Simulation summary

HSE06@PBE run on ordered In0.25Al0.75As (space group P-4m2), at the lattice parameters of GaAl3As4 finished: calculated bandgap energy = 1.98 eV
GGA-PBE run on MgVAs (space group C2), at the lattice parameters of VInAs finished: calculated bandgap energy = 0.00 eV
PBE0@PBE run on ReO3-type WO3, ε_[111] = -3%, uniaxial finished: calculated bandgap energy = 2.76 eV [measured: unstrained WO3 (P21/c): band gap 2.7 eV (indirect)]
GGA-PBE run on ordered RbCl0.8I0.2 (space group P4/mmm), at the lattice parameters of Cs5Cl4I finished: calculated bandgap energy = 3.47 eV
r²SCAN run on Pb2RbTlI6 (space group P4/mmm) finished: calculated bandgap energy = 1.69 eV
LDA run on Cs2Pb2Br5I (space group Cmmm), +1.6% biaxial strain in the (010) plane, other dimensions held finished: calculated bandgap energy = 1.38 eV
HSE06 run on SnHg3S2Te2 (space group P4/mmm), at the lattice parameters of Pb3SnS2Te2 finished: calculated bandgap energy = 0.00 eV
LDA (VWN) run on BaSnCO (space group P3m1), on the lattice of PbSnCO finished: calculated bandgap energy = 0.51 eV
PBE+D3(BJ) run on rhombohedral WS2, ε_[0001] = -1%, uniaxial finished: calculated bandgap energy = 0.87 eV [measured: unstrained WS2 (3R, R3m): optical gap 2.07 eV]
PBE0@PBE run on Hf2SrBaO6 (space group Pmm2), ε_[001] = +3.6%, uniaxial finished: calculated bandgap energy = 5.99 eV
HSE06@PBE run on AlNO4 (space group I-4) finished: calculated bandgap energy = 8.02 eV
LDA run on Janus SnSSe (space group P3m1), +0.5% biaxial strain in the (0001) plane finished: calculated bandgap energy = 0.53 eV [measured: SnSSe (alloy, P-3m1): band gap 1.59 eV (nanostructure, diffuse reflectance)]
rev-vdW-DF2 run on brucite-type H2CoO2, (0001) biaxial strain, ε = -1% finished: calculated bandgap energy = 0.00 eV
GGA-PBEsol run on TaVWN3 (space group Amm2), -2.4% uniaxial strain along [001] finished: calculated bandgap energy = 0.00 eV
LDA run on tetragonal GeS2 (space group I-42d) finished: calculated bandgap energy = 2.06 eV [measured: GeS2 (amorphous): optical gap 3.07 eV (298 K, Tauc gap)]
GGA-PBEsol run on NbTiSi2 (space group Immm), (001) biaxial strain, ε = -0.5% finished: calculated bandgap energy = 0.00 eV
HSE06@PBE run on ordered W0.25Mo0.75Te2 (space group Pmm2), ε_[001] = +2%, uniaxial finished: calculated bandgap energy = 1.07 eV
GGA-PBE run on ordered Hf0.75Zr0.25O2 (space group Amm2), (001) biaxial strain, ε = +0.8% finished: calculated bandgap energy = 4.25 eV
HSE06@PBE run on Ca2SbTaO6 (space group I4/m) finished: calculated bandgap energy = 2.52 eV
HSE06@PBE run on Sn2Ge2Se3Te (space group Pm), +1.6% uniaxial strain along [010] finished: calculated bandgap energy = 0.73 eV
GGA-PBEsol run on SnHfGe2O8 (space group I-4), ε_[001] = -1.6%, uniaxial finished: calculated bandgap energy = 2.47 eV
GW (G0W0@PBE) run on AlBN2 (space group Cm) finished: calculated bandgap energy = 3.59 eV
GW (G0W0@PBEsol) run on AgLiCl2 (space group R-3m) finished: calculated bandgap energy = 4.36 eV
revPBE run on monoclinic Ga2S3 finished: calculated bandgap energy = 2.09 eV [measured: band gap 3.2 eV]